Calculated properties

Ga2NP (Cm, No. 8), uniaxial strain ε = +0.5% along [001] by DFT (PBEsol) -> volume per atom 15.4 Å3/atom
GePdTi (P4/nmm, No. 129) by SCAN -> volume per atom 15.7 Å3/atom [measured: GePdTi (P-62m): volume = 15.52 Å³/atom (293 K, diffraction)]
Sc2AlBN4 (Pm) by DFT (PBEsol) -> volume per atom 9.8 Å3/atom
MoO12W3 (Pmm2, No. 25), uniaxial strain ε = +1.6% along [010] by DFT (PBE) -> volume per atom 14.4 Å3/atom
AgHg2GaO4 (P2/m) by MACE-MPA-0 (machine-learned potential) -> volume per atom 15.3 Å3/atom
CGe3Si2Sn2 (R3m, No. 160), (0001) plane strained biaxially by -1% by PET-MAD-S 1.6 (machine-learned potential) -> volume per atom 21.3 Å3/atom
fluorite-type O2Sn by DFT (PBE) -> volume per atom 11.7 Å3/atom [measured: O2Sn (P42/mnm): volume = 11.92 Å³/atom (diffraction)]
Mn3Pt (P-4m2, No. 115), (001) plane strained biaxially by -0.75% by SevenNet-0 (machine-learned potential) (remark: doubtful) -> volume per atom 12.7 Å3/atom [measured: unstrained Mn3Pt (Pm-3m): volume = 14.08 Å³/atom (diffraction)]
Ge2Si (P3m1, No. 156) by GFN1-xTB (tight binding) -> volume per atom 23.5 Å3/atom
GaIn2P3 (P3m1, No. 156) by DFT (LDA) -> volume per atom 23.1 Å3/atom
S3SeW2 (Pmc2_1, No. 26) by PBE+D3(BJ) -> volume per atom 18.0 Å3/atom
MoN3TaW (R3, No. 146), (0001) plane strained biaxially by +0.75% by optB88-vdW -> volume per atom 10.6 Å3/atom
GeBiTe2 (P2/m), P2/m order with 67% unlike pairs by PET-OMAD-S (machine-learned potential) (remark: doubtful: it relaxed to a cell whose proportions differ from the given one's by over 8%) -> volume per atom 29.6 Å3/atom
ScZnInO4 (R3m) by rev-vdW-DF2 -> volume per atom 13.0 Å3/atom
Co2Fe3Ni7 (P-4m2, No. 115) by DFT (PBEsol) -> volume per atom 10.6 Å3/atom
HfMo2N3 (P-3m1) by PBE+rVV10L -> volume per atom 10.6 Å3/atom
B6N5P (P-6m2, No. 187), at p = 2 GPa by GFN1-xTB (tight binding) (remark: doubtful: it relaxed to a cell whose proportions differ from the given one's by over 8%) -> volume per atom 9.7 Å3/atom
AlGa2N3 (Cm, No. 8), uniaxial strain ε = +3% along [100] by DFT (PBE) -> volume per atom 11.7 Å3/atom
CSi (P3m1, No. 156) by GFN1-xTB (tight binding) (remark: doubtful: it relaxed to a cell whose proportions differ from the given one's by over 8%) -> volume per atom 11.9 Å3/atom [measured: CSi (R3m): volume = 10.35 Å³/atom (diffraction)]
Li2NbO6Ta (R3, No. 146), uniaxial strain ε = -2.4% along [11-20] by DFT (PBEsol) -> volume per atom 10.4 Å3/atom
BiIn (Fm-3m, No. 225) by DFT (PBEsol) -> volume per atom 29.8 Å3/atom [measured: BiIn (P4/nmm): volume = 29.88 Å³/atom (diffraction)]
MoN2Zr (C2/m, No. 12) by DFT (PBEsol) -> volume per atom 11.0 Å3/atom
Cd3HgSSeTe2 (P3m1, No. 156) by DFT (PBEsol) -> volume per atom 30.4 Å3/atom
Hf3Nb4C3N4 (Cm), +0.5% uniaxial strain along [010] by DFT (PBEsol) -> volume per atom 11.2 Å3/atom